Calculated properties

NiPt3S4 (space group #69) by HSE06 → calculated energy gap 1.19 eV
elpasolite Cs2NaYbCl6, +1.2% biaxial strain in the (001) plane by HSE06 (remark: 4f levels left out) → calculated energy gap 6.71 eV [lab value: Cs2NaYbCl6 (Fm-3m): optical gap 4.12 eV (nanostructure, UV-vis absorption)]
La2Hf2O5Se2 (space group #139), -1.5% biaxial strain in the (001) plane by TASK → calculated energy gap 2.79 eV
ordered Ga0.2Al0.8As0.2Sb0.8 (space group #44) by HSE06 → calculated energy gap 1.32 eV